First-principles data

[GW (G0W0 from HSE06)] tetragonal CaN2Si (space group I-42d, No. 122): theoretical smallest direct gap = 6.388 eV [observed: CaN2Si (orthorhombic, Pbca): optical gap = 4.16 eV (powder, diffuse reflection spectrum)]
[DFT-HSE06] monoclinic F2InO6ScSe2 (space group Pm, No. 6): theoretical smallest direct gap = 5.250 eV
[LDA+U] cuprite (Cu2O): theoretical smallest direct gap = 0.980 eV [observed: band gap = 2.17 eV (0 K, direct)]
[HSE12s] orthorhombic GaInPSb (space group Pmm2, No. 25): theoretical smallest direct gap = 0.600 eV
[DFT-HSE06] tetragonal Al2InN4Sc (space group P-4m2, No. 115), +0.8% isotropic strain within the (001) plane: theoretical smallest direct gap = 3.253 eV, energy relative to the unstrained cell = 0.902 meV/atom, mean in-plane stress, positive in tension = 1.532 GPa
[DFT-HSE06] Zn2SSe (space group I-42d): theoretical smallest direct gap = 2.838 eV
[SCAN] K2SrSiO4 (space group I-42m): theoretical smallest direct gap = 4.157 eV
[HSE06+D3(BJ)] CuI (space group Cmme): theoretical smallest direct gap = 2.929 eV [observed: CuI (sphalerite, F-43m): band gap = 3.06 eV (298 K)]
[rVV10] triclinic Ga2O11Si3Sn (space group P1, No. 1): theoretical smallest direct gap = 2.306 eV
[DFT-PBEsol] cubic H6K2Pd (space group Fm-3m, No. 225), in the Rb2PdH6 lattice: theoretical smallest direct gap = 3.592 eV
[HSE06+D3] orthorhombic S (space group Cmcm, No. 63), pressurized to 6 GPa: theoretical smallest direct gap = 1.486 eV
[TPSS] cubic F6SrTi (space group Fm-3m, No. 225): theoretical smallest direct gap = 5.118 eV
[DFT-HSE06] β-BaHfO8P2, +1.5% isotropic strain within the (0001) plane: theoretical smallest direct gap = 6.138 eV
[LC-ωPBE] AuIn3As2Te2 (space group P-4m2), +2.25% shear strain between [110] and [001]: theoretical smallest direct gap = 4.275 eV, energy relative to the unstrained cell = 1.713 meV/atom, shear stress = 0.839 GPa
[DFT-HSE06] Mg3Sb2 (space group P-3m1), +1.5% uniaxial strain along [0001]: theoretical smallest direct gap = 1.781 eV
[DFT-PBEsol] orthorhombic Li2SSe2Si (space group Imm2, No. 44): theoretical smallest direct gap = 0.469 eV
[MVS] monoclinic Br3Cl2In2Tl3 (space group Cm, No. 8), +1.2% isotropic strain within the (001) plane: theoretical smallest direct gap = 1.999 eV
[DFT (LDA)] luzonite-type Ga3InN4, uniaxial strain ∥ [110]: +2%: theoretical smallest direct gap = 1.020 eV [observed: Ga3InN4 (alloy, P63mc): band gap = 2.55 eV (film, 105 nm, 295 K, optical transmission)]
[GW (G0W0 from HSE06)] cubic F6GaNb (space group Fm-3m, No. 225): theoretical smallest direct gap = 8.017 eV
[PBE0] orthorhombic Ca4OS3 (space group Pmn2_1, No. 31), [100], [010] shear strain component = +1.2%: theoretical smallest direct gap = 4.582 eV, energy relative to the unstrained cell = 0.048 meV/atom, shear stress = 0.050 GPa
[HSE06+D3(BJ)] monoclinic S3Sn2Te (space group Pm, No. 6): theoretical smallest direct gap = 0.668 eV
[PBE0] tetragonal As2Ga3P (space group I-4m2, No. 119), +2.4% isotropic strain within the (001) plane: theoretical smallest direct gap = 1.900 eV
[AM05] monoclinic P3Sr (space group C2/m, No. 12): theoretical smallest direct gap = 0.744 eV
[DFT (LDA)] tetragonal FSeY (space group P4/nmm, No. 129): theoretical smallest direct gap = 0.730 eV
[HISS+SOC] rhombohedral BeCd2S4Zn (space group R3m, No. 160): theoretical smallest direct gap = 3.044 eV
[r2SCAN0] tetragonal AgAs2Ga3Se2 (space group P-4m2, No. 115), in the AgAl3As2Se2 lattice: theoretical smallest direct gap = 1.829 eV
[DD-r2SCANH] monoclinic HfO4Ti (space group P2/c, No. 13), in the HfZrO4 lattice: theoretical smallest direct gap = 4.874 eV
[DFT-HSE06] monoclinic GaN4Sc3 (space group C2/m, No. 12): theoretical smallest direct gap = 2.385 eV
[DFT (LDA)] GaAl3N4 (space group C2/m): theoretical smallest direct gap = 3.382 eV [observed: Al0.75Ga0.25N (alloy, wurtzite, P63mc): band gap = 5.25 eV (film, 300 K, deep-UV photoluminescence)]
[DFT-HSE06] half-Heusler GeNiZr, +3% isotropic strain within the (001) plane: theoretical smallest direct gap = 1.272 eV, energy relative to the unstrained cell = 25.72 meV/atom, mean in-plane stress, positive in tension = 7.948 GPa
[DSH] monoclinic HfS3SeZr (space group Pm, No. 6), uniaxial strain ∥ [001]: -2%: theoretical smallest direct gap = 1.838 eV
[DFT-HSE06] hexagonal SZn (space group P6_3mc, No. 186), pressurized to 2.5 GPa: theoretical smallest direct gap = 3.550 eV [observed: SZn (cubic, F-43m) at ambient pressure: band gap = 3.8 eV (single crystal)]